DFT results

compound & space group & system & observed & functional & remark & result \\
\hline
SnMn2S6 & P-3m1 & - & - & r2SCAN meta-GGA & - & largest atomic spin magnetic moment 3.305 μB \\
MoRh$_{2}$Cu & I4/mmm, No. 139 & - & - & HSE06 hybrid DFT & - & volume 13.5 Å3/atom \\
TiOsTl$_{2}$ & F$\bar{4}$3m, No. 216 & - & - & BEEF-vdW & - & volume 20.0 Å3/atom \\
SnSbAs$_{2}$ & Cm, No. 8 & - & - & PET-OMAD-S (machine-learned potential) & - & volume 24.3 Å3/atom \\
ZrAuCu & I4mm, No. 107 & - & - & DFT-LDA & - & DOS within ~0.2 eV of E$_{F}$ 0.528 states/eV per atom; Fermi velocity averaged over the Fermi surface 2.449 10⁵ m/s \\
gray tin (Sn) & - & +0.5% (110) biaxial strain & Sn (diamond cubic (alpha-Sn), Fd-3m): highest zone-centre phonon = 198 cm⁻¹ (film, 300 K, Raman spectroscopy) & r2SCAN meta-GGA & without LO-TO splitting & ω$_{max}$(Γ) 187 cm^-1 \\
Ti5S4 & I4/m & - & - & PET-OMat-S (machine-learned potential) & - & G$_{Hill}$ 53.62 GPa; aggregate Young's modulus Y (VRH) 136.0 GPa; stiffness matrix element C11 149.0 GPa; stiffness matrix element C12 92.39 GPa; stiffness matrix element C13 50.02 GPa; stiffness matrix element C33 199.3 GPa \\
Ca3Sb2S4Te2 & R-3m & +0.75% biaxial strain in the (0001) plane & - & r²SCAN+D3(BJ) & - & out-of-plane strain ε$_{⊥}$ for the (0001) orientation -0.672 % \\
MnRh$_{2}$ & C2/m, No. 12 & - & - & r²SCAN+rVV10 & not the ground state & ΔE$_{f}$ -0.23 eV/atom \\
NaBa$_{2}$TlI$_{6}$ & R3, No. 146 & - & - & r²SCAN+D4 & doubtful & directional harmonic mean hole mass ⟨1/m$_{h}$*⟩⁻¹ 4.837 m0 \\
Ca$_{2}$CoZnO$_{2}$Se$_{2}$ & P3m1, No. 156 & - & - & HSE06 hybrid DFT & not the ground state & ΔE$_{f}$ -1.91 eV/atom \\
HgTe & P4$_{2}$/mnm, No. 136 & +1.5% (001) biaxial strain & unstrained HgTe (F-43m): volume = 33.70 Å³/atom (diffraction) & Stillinger-Weber (force field) & - & volume 36.9 Å3/atom \\